{"formula": "NaRhTe2", "sg": "R-3m", "xc": "PBEsol", "lowest optical phonon at the zone centre (negative if imaginary) [cm⁻¹]": 90.31}
{"formula": "Sc6InBi2S3", "sg": "C2/m, #12", "xc": "r2SCAN", "mean distance from the Bi site to its 6 nearest neighbours [Å]": 3.061}
{"formula": "Te4O4Se3S", "sg": "Cm, #8", "xc": "r2SCAN", "remark": "doubtful: it includes the strain energy of another functional's geometry", "energy of mixing from TeOSe and TeOS in the P21/m structure [meV/atom]": 1.015}
{"formula": "2H-YCuO2", "sg": "P63/mmc", "case": "+1.6% uniaxial strain along [0001]", "xc": "PBEsol+U", "calculated smallest direct gap [eV]": 3.337}
{"formula": "Nb2Ru", "sg": "I4/mcm, #140", "case": "in the unit cell of Nb2Fe", "xc": "r2SCAN", "density of states within about 0.2 eV of the Fermi level [states/eV per atom]": 0.946}
{"formula": "Cd2GeSe4", "sg": "I-4, #82", "xc": "PET-MAD-S 1.6 (machine-learned potential)", "remark": "without LO-TO splitting", "highest zone-center phonon frequency [cm-1]": 274}
{"formula": "ZnGa2GeN4", "sg": "I-42m, #121", "case": "ε_biax = +3% in the (001) plane", "xc": "LDA+U", "calculated band gap [eV]": 1.50, "expt.": "unstrained ZnGa2GeN4 (alloy, P63mc): band gap = 3.02 eV"}
{"formula": "cubic diamond (C)", "case": "ε_biax = -2.4% in the (110) plane", "xc": "SCC-DFTB (tight binding)", "volume [Å³/atom]": 5.4, "expt.": "unstrained C (Fd-3m): volume = 5.67 Å³/atom (303 K, diffraction)"}
{"formula": "MgBeZn2S4", "sg": "R3m", "xc": "HSE06", "formation energy [eV/atom]": -1.12}
{"formula": "delafossite CuGaO2", "sg": "R-3m, #166", "case": "+1.6% uniaxial deformation along [0001]", "xc": "r2SCAN", "remark": "without LO-TO splitting", "highest zone-center phonon frequency [cm-1]": 702, "expt.": "unstrained CuGaO2 (rhombohedral delafossite, R-3m): highest zone-centre phonon = 729 cm⁻¹ (Raman spectroscopy)"}
{"formula": "TaSi", "sg": "Cmcm, #63", "xc": "HSE06", "remark": "without LO-TO splitting", "highest zone-center phonon frequency [cm-1]": 469}
{"formula": "Hf2Ti2P", "sg": "P-3m1, #164", "xc": "PBEsol", "bulk modulus [GPa]": 114}
{"formula": "CdSnSb2", "sg": "I-42d, #122", "xc": "PBEsol", "formation energy [eV/atom]": 0.01}
{"formula": "RbAgPo", "sg": "P4/nmm, #129", "xc": "M06-SX", "calculated band gap [eV]": 0.74}
{"formula": "MnCoRhSn", "sg": "Pmmm, #47", "xc": "OFR2", "net magnetic moment [μB/atom]": 1.24, "expt.": "MnCoRhSn (F-43m): saturation moment per atom = 1.208 μB (5 K, SQUID magnetometry)"}
{"formula": "HgMgC4N4S4", "sg": "I-4", "xc": "r2SCAN+SOC", "mean electron effective mass [m_e]": 2.06}
{"formula": "MnGaSi", "sg": "I4/mmm, #139", "case": "ε_biax = -2% in the (001) plane", "xc": "WC", "density of states within about 0.2 eV of the Fermi level [states/eV per atom]": 0.666}
{"formula": "TaAg3Zn2", "sg": "P4/mmm, #123", "xc": "PBEsol", "remark": "without LO-TO splitting", "highest zone-center phonon frequency [cm-1]": 184}
{"formula": "CoNi2Cu", "sg": "P4/mmm, #123", "xc": "HSE06", "formation energy [eV/atom]": -0.01}
{"formula": "Mg3PBr3", "sg": "Pm, #6", "xc": "HSE06", "calculated band gap [eV]": 2.88}
{"formula": "tetradymite (Bi2Te2S)", "case": "under uniaxial strain of -3% in the [11-20] direction, other dimensions fixed", "xc": "HSE06", "calculated smallest direct gap [eV]": 0.733, "expt.": "unstrained Bi2Te2S (R-3m): band gap = 0.22 eV (polycrystal, from the Seebeck coefficient against temperature)"}
{"formula": "Cd5Ag", "sg": "P-6m2, #187", "case": "in the unit cell of Au5Ag", "xc": "PBEsol", "phonon-limited resistivity at 300 K [μΩ cm]": 4.1}
{"formula": "W3Nb", "sg": "Pm-3n, #223", "xc": "r2SCAN", "phonon-limited resistivity at 300 K [μΩ cm]": 42.7}
{"formula": "CaMgAu2Ga", "sg": "I-4m2, #119", "xc": "MACE-MPA-0 (machine-learned potential)", "remark": "without LO-TO splitting", "highest zone-center phonon frequency [cm-1]": 236}
{"formula": "Nb4CN3", "sg": "P2/m, #10", "xc": "MACE-MPA-0 (machine-learned potential)", "lowest optical phonon at the zone centre (negative if imaginary) [cm⁻¹]": 144.9}
{"formula": "WNi4", "sg": "I4/m, #87", "xc": "rMS-RPBEl", "calculated band gap [eV]": 0.00}
{"formula": "LaY2Cu", "sg": "P4/mmm, #123", "xc": "PBEsol", "remark": "without LO-TO splitting", "highest zone-center phonon frequency [cm-1]": 133}
{"formula": "Sc4PS4", "sg": "I4/m, #87", "xc": "SevenNet-0 (machine-learned potential)", "shear modulus (Hill average) [GPa]": 36.82, "Young's modulus (Hill average) [GPa]": 94.47, "elastic constant C11 [GPa]": 127.5, "elastic constant C12 [GPa]": 37.94, "elastic constant C13 [GPa]": 43.43, "elastic constant C33 [GPa]": 151.5}
{"formula": "VMnIrNi", "sg": "Pmmm, #47", "case": "-1% uniaxial deformation along [100]", "xc": "MACE-MPA-0 (machine-learned potential)", "remark": "without LO-TO splitting", "highest zone-center phonon frequency [cm-1]": 256}
{"formula": "Y2ZnAl", "sg": "Fm-3m", "xc": "PET-OMAD-S (machine-learned potential)", "volume [Å³/atom]": 22.4}
{"formula": "Co2RhNi3Cd6", "sg": "Immm, #71", "case": "in the unit cell of Co2RhNi3Zn6", "xc": "LDA", "density of states within about 0.4 eV of the Fermi level [states/eV per atom]": 0.626}
{"formula": "NaFeSe2", "sg": "I-4m2, #119", "xc": "LDA+SOC", "remark": "not the ground state", "density of states within about 0.2 eV of the Fermi level [states/eV per atom]": 0.875, "largest spin moment on one atom [μB]": 0.390, "largest orbital moment on one atom, in size [μB]": 0.019}